{"formula": "thallium selenoiodide (Tl6SeI4)", "sg": "P4/mnc", "xc": "vdW-DF-cx", "lattice constant a [Å]": 9.060, "lattice constant c [Å]": 9.631, "lab value": "a = 9.18, c = 9.68 Å"}
{"formula": "Ba2EuSbO6", "sg": "Fm-3m", "xc": "r2SCAN+rVV10", "lattice constant a [Å]": 8.485, "lab value": "a = 8.489 Å"}
{"formula": "ytterbium hexaboride (YbB6)", "sg": "Pm-3m", "xc": "r2SCANh", "lattice constant a [Å]": 4.117, "lab value": "a = 4.147 Å (cubic, CsCl type)"}
{"formula": "antifluorite rubidium sulfide", "xc": "HSE06", "lattice constant a [Å]": 7.782, "lab value": "a = 7.65 Å"}
{"formula": "magnesium bromide (MgBr2)", "sg": "P-3m1", "xc": "r2SCAN+D3", "lattice constant a [Å]": 3.827, "lattice constant c [Å]": 6.271, "lab value": "a = 3.818, c = 6.202 Å (hexagonal)"}
{"formula": "lithium trihydrogen selenite (Li(H2SeO3)(HSeO3))", "sg": "Pc", "xc": "SCAN", "lattice constant a [Å]": 5.433, "lattice constant b [Å]": 7.886, "lattice constant c [Å]": 7.090, "cell angle β [degrees]": 122.70}
{"formula": "NdAlGe", "sg": "I41md", "xc": "rev-vdW-DF2", "lattice constant a [Å]": 4.245, "lattice constant c [Å]": 14.702, "lab value": "a = 4.231, c = 14.636 Å (tetragonal LaPtSi type, 173 K, single crystal x-ray diffraction)"}
{"formula": "type-IX clathrate Ba6Ge25", "xc": "HSE06", "lattice constant a [Å]": 14.644, "lab value": "a = 14.563 Å (298 K, XRD)"}